First-principles data

We ran HSE06@PBE on CaCH2O3Cl (C2/m) (ε_biax = -1% in the (001) plane) and found that its calculated energy gap is 5.20 eV.

When CaOsO3 (I4/mcm) is calculated with DFT-PBE, the formation energy per atom is -1.69 eV/atom.

When K2As4S7 (C2/c) is calculated with DFT-r2SCAN, the calculated energy gap is 2.00 eV.

When BaZrTe6 (Amm2) (+3% biaxial strain in the (001) plane, other dimensions held) is calculated with DFT-r2SCAN, the density of electronic states g(E) within roughly 0.2 eV on either side of the Fermi level is 0.452 states/eV per atom.

When Si3Ge2Sn (Imm2) (uniaxial [100] strain of -1.6%) is calculated with DFT (LDA), the strain energy is 2.569 meV/atom and the uniaxial stress σ (positive in tension) is -2.316 GPa.

We ran PBE+U on K2Ti3VO9 (C2/m) and found that its a is 18.62 Å, its lattice parameter b is 3.831 Å, its cell length c is 12.12 Å and its β angle of the conventional unit cell is 107.2 degrees.

When ordered RbMg0.5Zn0.5F3 (P4/mmm) (ε_biax = +1.5% in the (001) plane) is calculated with DFT-PBEsol, the lattice strain Δd/d0 of the (001) planes is -1.124 %.

We ran DFT-PBEsol on TaSiC2 (P3m1) (P3m1 site ordering, fraction of unlike pairs = 12%) and found that its density of electronic states g(E) within roughly 0.4 eV on either side of the Fermi level is 0.219 states/eV per atom and its configurational energy (P63mc ordering taken as zero) is -131.0 meV/atom.

We ran PBE+D3 on a sheet of In3GaTe2Se2 (-2% uniaxial strain in its plane, at right angles to a shortest lattice vector) and found that its calculated smallest direct gap is 1.339 eV.

We ran PBE+D3(BJ) on ordered Hg0.5Zn0.5S (P6_3mc) and found that its elastic stiffness constant C13 is 46.12 GPa, its elastic stiffness constant C33 is 122.4 GPa, its elastic stiffness constant C44 is 17.65 GPa, its polycrystalline Poisson's ratio ν (Hill average) is 0.355, its speed of sound (longitudinal, polycrystalline) is 3.871 km/s and its transverse elastic wave velocity in the polycrystal is 1.833 km/s.

When an ultrathin sheet of SnO2 (tin dioxide) is calculated with HSEsol, the electron affinity (EA) is 5.41 eV.

When CSi9 (I-4) is calculated with GFN1-xTB (tight binding), the lowest zone-centre optic mode frequency (negative when imaginary) is 161.1 cm-1.

When Al2AsP (P3m1) (+1.5% biaxial strain in the (10-10) plane) is calculated with DFT-PBE, the calculated smallest direct gap is 1.767 eV.

When YGeSbTe4 (I-4m2) is calculated with DFT-PBEsol, the formation energy per atom is -0.46 eV/atom.

We ran DFT-PBE on Zr5C2N3 (R-3m) (ε_biax = -0.75% in the (0001) plane) and found that its volume per atom is 12.4 Å^3/atom.

We ran DFT-PBE on hexagonal Laves phase NbCr2 and found that its mass density is 7.798 g cm⁻³, its mean NN distance is 2.568 Å, its a is 4.900 Å, its cell length c is 8.066 Å and its average nearest-neighbor distance at the 6-coordinate Cr site is 2.464 Å. When NbCr2 (P63/mmc) is measured, the density is 7.6 g/cm³ (C14) and a = 4.93, c = 8.12 Å (experimental value quoted from Pearson's Handbook).

We ran DFT-PBE on NbWV2O8 (P2/m) (+1% uniaxial strain along [100]) and found that its volume per atom is 11.0 Å^3/atom.

We ran EAM (force field) on TiMo (Cmmm) (uniaxial [010] strain of -0.5%) (remark: doubtful: it relaxed to a cell whose proportions differ from the given one's by over 8%) and found that its volume per atom is 16.5 Å^3/atom.

We ran LAK on KCdCl3 (Pm-3m) (remark: doubtful) and found that its reciprocal of the direction-averaged inverse hole effective mass is 0.651 m_0.

When a sheet of MoO3 (-1.2% biaxial strain in its plane) is calculated with SevenNet-0 (machine-learned potential), the strain energy is 2.292 meV/atom and the avg. in-plane σ2D (tension > 0) is -1.718 N/m.

We ran DFT-PBEsol on Y2MnCoO6 (P-6m2) (ε_biax = +1% in the (11-20) plane) (remark: not the ground state) and found that its a is 3.524 Å, its cell length c is 11.39 Å, its mass density is 5.312 g cm⁻³, its mean NN distance is 1.962 Å, its shortest O nearest-neighbour distance is 1.847 Å and its longest O–neighbour distance in the first coordination sphere is 2.028 Å.

We ran DFT-PBE on ordered PtSn0.5Si0.5 (Pmn2_1) (ε_biax = -2% in the (001) plane) and found that its calculated energy gap is 0.00 eV.

When AlC (P6_3/mmc) is calculated with LAK, the density of electronic states g(E) within roughly 0.2 eV on either side of the Fermi level is 0.516 states/eV per atom and the ⟨vF⟩ is 5.227 10⁵ m/s.

We ran DFT-PBE on YTaAg2Cu8 (R3m) (ε_biax = +1% in the (0001) plane) and found that its volume per atom is 14.7 Å^3/atom.

We ran DFT-PBE on hexagonal NaW3O9 (P6/mmm) and found that its formation energy per atom is -2.13 eV/atom.

We ran DFT-PBEsol on ordered In0.5Ga0.5N (P3m1) (remark: doubtful: the gap is so narrow that the bands may be inverted) and found that its electron effective mass m* is 0.04 m_0.

When Li2PdGa (F-43m) is calculated with DFT-PBEsol, the density of electronic states g(E) within roughly 0.2 eV on either side of the Fermi level is 0.360 states/eV per atom and the ⟨vF⟩ is 8.637 10⁵ m/s.

When PbSi5N8 (R-3m) is calculated with DFT-r2SCAN, the volume per atom is 9.4 Å^3/atom.

We ran DFT-PBE on ordered ZnS0.5Se0.5 (P3m1) and found that its formation energy per atom is -0.75 eV/atom.

When ordered SnS0.125Te0.875 (Pmmm) is calculated with DFT-r2SCAN, the calculated energy gap is 0.00 eV.

We ran DFT-PBE on MgGeO3 (magnesium metagermanate) (I4/mcm) (at 5 GPa) and found that its change in cell volume is -2.582 %.

We ran SevenNet-l3i5 (machine-learned potential) on La2RuBiO6 (Fm-3m) and found that its formation energy per atom is -1.80 eV/atom.